When TiReSeTe3 (P3m1) is calculated with DFT (LDA) (remark: doubtful), the max. atomic spin moment ms is 0.000 Bohr magnetons.
We ran r2SCAN0 on CuHg2GaTe4 (I-42m) and found that its computed min. direct gap is 1.288 eV.
We ran DFT-r2SCAN on lutetium pyrosilicate (Lu2Si2O7) (C2/m) (remark: without LO-TO splitting) and found that its ω_max(Γ) is 1107 cm-1.
We ran TPSSh on Cd2PbS2Te (P3m1) (on the lattice of Cd2HgS2Te) and found that its computed energy gap is 1.4 eV.
When Hf2ZrSeTe5 (P3m1) (at 8 GPa) is calculated with rVV10, the min. optical phonon freq. at Γ (imag. as negative) is 32.47 cm-1.
We ran r2SCAN+D3(BJ)-ATM on AlPOTeSe2 (P1) and found that its V/N is 25 A^3/atom.
We ran DFT (LDA) on Co4HfTaSi4 (Cmmm) and found that its ΔEf is -0.7 eV atom⁻¹.
We ran DFT-r2SCAN on Ta2MoSi (Ama2) and found that its ΔEf is -0.4 eV atom⁻¹.
We ran DFT-r2SCAN on calcium (Ca) (Im-3m) and found that its V/N is 43 A^3/atom. As measured, Ca (Fm-3m) has a volume of 43.34 Å³/atom (diffraction).
We ran HISS on LiPd2Au9 (P-3m1) and found that its V/N is 17 A^3/atom.
When hexagonal lithium peroxide (P63/mmc) (-1.5% uniaxial strain along [11-20], other dimensions held) is calculated with DD-RSH-CAM, the computed energy gap is 7.0 eV. In experiments on unstrained LiO (P63/mmc), the optical gap is 3.0 eV (powder, 295 K, UV/Vis diffuse reflectance).
When ZrPtGa (P63/mmc) is calculated with DFT-PBEsol, the DOS near EF (about ±0.2 eV) is 0.510 states/eV per atom, the Voigt–Reuss–Hill shear modulus is 66.75 GPa, the VRH Young's modulus is 176.5 GPa, the elastic constant C11 is 318.3 GPa, the elastic constant C12 is 136.0 GPa and the elastic constant C13 is 113.4 GPa.
When BaSrTi2N4 (I-4) is calculated with DFT-PBEsol, the ε∞ (isotropic average) is 7.452, the static refractive index n(0) averaged over directions is 2.730 and the birefringence (ne − no) is -0.138.
When ZrRhPtIn (I-4m2) is calculated with DFT-r2SCAN, the crystal density is 12.11 g/cm^3, the mean NN distance is 2.859 Å, the lattice parameter a is 4.252 Å, the unit-cell parameter c is 7.644 Å and the average of the 12 shortest interatomic distances from the Zr site is 2.908 Å.
When C54 titanium digermanide (-0.5% uniaxial strain along [001]) is calculated with DFT-r2SCAN, the V/N is 16 A^3/atom. Measurements on unstrained TiGe2 (Fddd) find a volume of 15.97 Å³/atom (diffraction).
When LiK2BiI6 (R3) is calculated with WC, the CBM effective mass is 0.68 m_e.